Simulation summary

- InGa3Se3S (P3m1), +2% biaxial strain in the (0001) plane: PBE+D3(BJ) εzz (z normal to the (0001) plane) -1.385 %
- LaMg3Si2 (P6/mmm, hexagonal): PET-OMAD-S (machine-learned potential) enthalpy of formation -0.18 eV per atom
- In2Ga3P4As (Imm2, orthorhombic), biaxially strained by -0.8% in the (010) plane: GGA-PBE cell length a 4.017 angstrom, lattice parameter b 4.068 angstrom, unit-cell parameter c 28.54 angstrom, ρ_calc 4.541 g/cm3, average nearest-neighbour interatomic distance 2.453 angstrom, min. In–1NN distance 2.535 angstrom
- Sb2S3 (R-3m, rhombohedral): LDA Hill-averaged shear modulus GH 32.80 GPa, Hill Young's modulus EH 80.96 GPa, c11 112.8 GPa, c12 31.37 GPa, c13 31.43 GPa, c33 61.37 GPa
- Zn2PI (P3m1, trigonal): PBE+D3(BJ) (remark: without LO-TO splitting) ω_max(Γ) 351 1/cm
- ZrMoSi4 (P2, monoclinic): LAK calculated bandgap 0.00 eV
- TaV3O8 (Amm2), -1% uniaxial strain along [010]: MACE-MPA-0 (machine-learned potential) energy relative to the unstrained structure 0.489 meV atom⁻¹, tension-positive uniaxial stress -1.183 GPa
- β-quartz SiO2: GGA-PBEsol total-energy difference E − E_P43212 6.92 meV atom⁻¹
- GaYN2 (P3m1, trigonal): GGA-PBE lowest zone-centre optic mode frequency (negative when imaginary) 118.2 1/cm
- MoW3Te8 (Imm2, orthorhombic), -2.25% uniaxial deformation along [001]: rev-vdW-DF2 (remark: doubtful) average electron effective mass 0.43 m_e
- Pb2STe (R-3m, rhombohedral), biaxially strained by +1% in the (11-20) plane: optB88-vdW cell volume per atom 32.6 A^3/atom
- FePd (R-3m): vdW-DF density of states within about 0.2 eV of the Fermi energy 0.905 states/eV per atom, mean Fermi speed 3.729 10⁵ m/s, spin polarization near EF -70.86 %, maximum atom-resolved spin moment 2.956 Bohr magnetons; vs measured: FePd (CuAu (L1_0) type, ordered, P4/mmm): ordered moment = 2.9 μB (for Fe, extrapolated to 0 K, neutron diffraction and magnetization)
- rocksalt ScN, biaxially strained by +3.6% in the (001) plane: LAK energy relative to the unstrained structure 33.20 meV atom⁻¹, ⟨σ∥⟩ (tension positive) 12.73 GPa
- NiV2O6 (P-1): PBE+U maximum atom-resolved spin moment 1.780 Bohr magnetons
- TaW2 (Fmmm, orthorhombic), +0.75% uniaxial deformation along [010]: EAM (force field) energy relative to the unstrained structure 0.950 meV atom⁻¹, tension-positive uniaxial stress 2.476 GPa
- K3Ta2NbO9 (P4/mmm, tetragonal): vdW-DF (remark: doubtful: it includes the strain energy of another functional's geometry) enthalpy of formation -2.87 eV per atom
- In2GaAlS6 (Cm, monoclinic): RPBE (remark: doubtful: it includes the strain energy of another functional's geometry) enthalpy of formation -0.56 eV per atom
- TiBiRu2O6 (R3, rhombohedral), under biaxial strain of +3% in the (11-20) plane, other dimensions fixed: MACE-MPA-0 (machine-learned potential) energy relative to the unstrained structure 23.36 meV atom⁻¹, ⟨σ∥⟩ (tension positive) 9.809 GPa
- cubic BaZrO3 (Pm-3m, cubic), biaxially strained by +1.5% in the (001) plane: HSE calculated bandgap 4.47 eV; vs measured: unstrained BaZrO3 (perovskite, Pm-3m): band gap = 5.0 eV (powder, optical spectroscopy)
- Ru2MoGe2Si4 (Cm, monoclinic): LDA (VWN) calculated bandgap 0.00 eV
- SrFeCO2 (P4/mmm, tetragonal), -4.5% uniaxial deformation along [001]: PW91+U density of states within about 0.2 eV of the Fermi energy 0.207 states/eV per atom, spin polarization near EF 27.62 %, maximum atom-resolved spin moment 2.931 Bohr magnetons, energy relative to the unstrained structure 17.50 meV atom⁻¹, tension-positive uniaxial stress -10.72 GPa
- Ag2CdHgAs2S6 (P1): r²SCAN average electron effective mass 0.52 m_e
- Ni3Ag3Sn2 (Pm, monoclinic), biaxially strained by +1.2% in the (001) plane: PET-OMat-S (machine-learned potential) energy relative to the unstrained structure 2.031 meV atom⁻¹, ⟨σ∥⟩ (tension positive) 1.605 GPa
- Cd3ZnS3Se (Imm2, orthorhombic): GGA-PBEsol enthalpy of formation -0.65 eV per atom